Calculated properties

compound & space group & theory & lattice constant a [Å] & lattice constant c [Å] & density [g/cm³] & mean distance to the nearest neighbour [Å] & shortest distance from Ga to its first shell of neighbours [Å] & longest distance from Ga to its first shell of neighbours [Å] & expt. \\
\hline
Ga2Se2Te & I41md & HSE & 7.349 & 10.89 & 4.801 & 2.456 & 2.428 & 2.566 & a = 7.261, c = 10.72 Å (diffraction) \\